DFT results

Within LDA, a neutral Ru vacancy defect (Vac_{Ru}) (next to 4 Nb and 8 Ru) in TaNbRu6 (P4/mmm) (periodic cell with 32 atoms) is found to have an average outward displacement of the defect's nearest neighbors of -0.014 Å and a maximum host-atom displacement of 0.037 Å.
HfTiSi4 (C2/m) was studied in PET-MAD-S 1.6 (machine-learned potential), where its formation energy from the elements equals -0.54 eV/atom.
The (010) surface of GeCSi6 (Cm) (7.3 Å film) was studied in r²SCAN, where its specific surface energy equals 1.34 J m-2.
An ultrathin sheet of paraguanajuatite (Bi2Se3) (3-layer-thick film) was studied in PBEsol, where its theoretical lowest direct bandgap equals 0.432 eV. As measured, Bi2Se3 (tetradymite-type, 2 quintuple layers, R-3m) has an optical gap of 0.8 eV (few layers, film, 2 layers, optical absorption).
Within PET-OMat-S (machine-learned potential), AuCuAl4 (I422) is found to have a bulk modulus K of 98 GPa.
In2GaAl3P6 (P31m) was studied in TPSS (remark: doubtful: it includes the strain energy of another functional's geometry), where its formation energy from the elements equals -0.44 eV/atom.
Within LDA, the (110) face of theta-Al2O3 (C2/m) (8.5 Å thin film) is found to have a VBM depth below vacuum of 6.73 eV.
Within PBE, W2MoSi6 (C222) is found to have a formation energy from the elements of -0.34 eV/atom.